First-principles data

At the r2SCAN level, the cadmium mercury zinc telluride CdHgZnTe3 in #44 shows a cell volume per atom of 33 Å³/atom.

At the PBE level, a slab model of the (110) surface of Sc-Pt-Zn compound Sc2PtZn (approximately 9 Å thick, with Mg on the outermost Sc sites) shows a calculated band gap E_g of 0.0 eV.

At the r2SCAN level, a slab model of the (001) surface of tantalum monocarbide (approximately 11 Å thick, with Hf on the outermost Ta sites) shows a work function Φ of 3.0 eV.

According to GFN1-xTB (tight binding), As(Ge) (site 2 of 2) in Si4CGe3 in #38 (1 of 12 replaced) has a density of states N(E) averaged over approximately E_F ± 0.4 eV of 0.124 states/eV per atom.

At the PBEsol level, the (110) surface of zinc-blende GaN in F-43m (4.8 Å film) shows a nearest-neighbor distance averaged over all atoms of 1.872 angstrom, a distance between the top and bottom atomic planes of the slab of 3.273 angstrom and a separation of the closest pair of atoms of 1.842 angstrom.

According to SevenNet-l3i5 (machine-learned potential), O(N) (site 1 of 4) in α-germanium(IV) nitride (1 of 16 replaced) has a substitution energy of -1.2 eV.

According to PBE, the (11-20) face of ordered Mg0.5Zn0.5O in #160 (film thickness 4.9 Å) has an electron affinity (EA) of 3.4 eV.

At the PBE+D3(BJ) level, HfSnSe2Te2 in #6 shows an enthalpy of formation of -0.6 eV/atom.

At the PET-OMat-S+D3(BJ) (machine-learned potential) level, the (110) surface of chalcopyrite ZnSiAs2 in I-42d (4.0 Å film) shows a surface energy γ of 0.8 J/m2.

According to revPBE, the (0001) face of hexagonal close-packed lithium metal (film thickness 20.0 Å) has a work function Φ of 3.3 eV. Experiment gives Li (bcc, Im-3m) a work function of 2.93 eV (298 K).

According to PBE, rock-salt cadmium sulphide in #225 has a cell parameter a of 5.501 angstrom, a theoretical density of 5.766 g/cm³, a nearest-neighbor distance averaged over all atoms of 2.750 angstrom and an average bond length from S to its 6 closest atoms of 2.750 angstrom. As measured, it has a = 5.464 Å (powder). As measured, CdS (greenockite, hexagonal, P63mc) has a density of 4.82 g/cm³.

According to r2SCAN+D3(BJ)-ATM, Ta(Nb) in lutetium niobium selenide LuNbSe4 in #187 ((0001)-oriented, in-plane biaxial strain of -1%, 1 of 4 sites doped) (remark: doubtful) has a density of states N(E) averaged over approximately E_F ± 0.4 eV of 0.703 states/eV per atom.

At the PBEsol level, Zn3S2Se in #44 shows an enthalpy of formation of -0.8 eV/atom.

At the PBE level, the (001) face of tantalum niobium carbide Ta2NbC3 in #139 (film thickness 6.7 Å) shows a work function Φ of 3.6 eV.

According to WC, the cobalt nickel germanide CoNi2Ge6 in #71 has a density of states N(E) averaged over approximately E_F ± 0.4 eV of 0.394 states/eV per atom.

At the PBEsol level, GaAlP2 in P3m1 shows a m_h* (harmonic average over directions) of 0.321 m0 and a max. Γ phonon freq. (computed cell) of 436.7 cm⁻¹.